DFT results

As measured, NiEr2BaO5 (Immm) has a volume of 13.54 Å³/atom (diffraction). According to GGA-PBEsol, NiEr₂BaO₅ [Immm, no. 71] has a volume of 13.0 Å³ per atom.

According to HSE, HPbOI [Pnma] has a computed widest gap near the Fermi level of 3.698 eV and a computed gap between filled and empty levels of 3.698 eV.

At the DSH level, a neutral Hf antisite on the Pt site in PtHf₂S₆ [P3̄m1, no. 164] (36-atom cell) shows a computed widest gap near the Fermi level of 1.512 eV and a computed gap between filled and empty levels of 1.512 eV.

At the DFT-LDA level, the (110) surface of MgRuIrSn [F-43m] (4.4 Å film) (remark: doubtful: it includes the strain energy of another functional's geometry) shows a surface energy of 1.91 J/m².

At the r²SCAN level, a neutral Al vacancy in CaMgAl4 [F-43m] (48-atom cell) shows a density of states within about 0.4 eV of the Fermi level of 0.477 states/eV per atom.

At the MACE-MPA-0 (machine-learned potential) level, Ir₂LaGe₂(100) surface [P4/nmm, no. 129] (6.4 Å film) shows a surface energy of 1.24 J/m².

According to r²SCAN, Co₃Y₂Ge(101̄0) surface [P6₃/mmc, no. 194] (4.5 Å film) has a density of states within about 0.2 eV of the Fermi level of 0.740 states/eV per atom and a largest spin moment on one atom of 1.729 μB.

According to rSCAN, Pb₃Mg₂S₃Se₂(112̄0) surface [R3̄m, no. 166] (4.0 Å film) has a computed smallest direct gap of 2.743 eV.

According to r²SCAN, a neutral S self-interstitial in Sn₄Ge₂S₃Te₃ [Pm, no. 6] (24-atom cell, from the pure elements) has a formation energy of 0.62 eV.

According to r²SCAN, substitutional Ga on the Sb site in SnSb₂Te₄ [R3̄m, no. 166] (1 in 8) has a computed widest gap near the Fermi level of 0.228 eV and a computed gap between filled and empty levels of 0.081 eV.

At the HSE level, Sn3GeRuP4 [P1] shows a computed band gap of 1.43 eV.

At the r²SCAN+SOC level, Ge₅Si₂C₉ [P1, no. 1] shows a density of states within about 0.4 eV of the Fermi level of 0.154 states/eV per atom.

At the BEEF-vdW level, a neutral Co vacancy in Zn₃CoMg₂ [R3̄m, no. 166] (24-atom cell, from the pure elements) (remark: doubtful) shows a formation energy of 1.02 eV.

According to r²SCAN, substitutional Mo on the Ta site in InPt₉Ta₂ [P4/mmm, no. 123] (1 in 4) has a density of states within about 0.4 eV of the Fermi level of 0.450 states/eV per atom, a spin polarisation near the Fermi level of 26.67 %, a net spin moment of the cell of 2.66 μB and a largest spin moment on one atom of 1.809 μB.

According to HSE06+D3(BJ), TaHf₃S₂Te₅Se [Pm, no. 6] has a computed band gap of 0.00 eV.

According to PET-OMat-S (machine-learned potential), Sn₄Zn₄Ca₃Ba [C2/m, no. 12] has a formation energy of -0.49 eV per atom.